According to PBE+D3(BJ), SrPbPI (space group Pmm2) has a cell volume per atom of 43.2 Å³/atom.

According to DFT (LDA), Al4PN3 (space group P-43m, cubic) has a cell volume per atom of 12.3 Å³/atom.

According to SevenNet-0 (machine-learned potential), BiFe2SbO6 (space group Cm, monoclinic) (+1% isotropic strain within the (100) plane) has a cell volume per atom of 14.5 Å³/atom.

At the DFT (r2SCAN) level, KNO2 (space group Imm2, orthorhombic) shows a cell volume per atom of 18.3 Å³/atom. Experiment gives KNO2 (Cm) a volume of 18.41 Å³/atom (diffraction).

At the DFT-PBE level, rock salt TiN (space group Fm-3m, cubic) (-4.5% isotropic strain within the (001) plane) shows a cell volume per atom of 8.9 Å³/atom. In the lab, unstrained TiN (Fm-3m) shows a volume of 9.49 Å³/atom (diffraction).

At the DFT (LDA) level, HfZrN2 (space group P-3m1, trigonal) (uniaxially strained by +0.75% along [11-20]) shows a cell volume per atom of 11.4 Å³/atom.

According to DFT (r2SCAN), simple cubic Bi has a cell volume per atom of 34.5 Å³/atom. Experiment gives Bi (R-3m) a volume of 34.99 Å³/atom (4 K, diffraction).

At the DFT (r2SCAN) level, CuInGeSe4 (space group I-4, tetragonal) (+1% isotropic strain within the (001) plane) shows a cell volume per atom of 25.9 Å³/atom.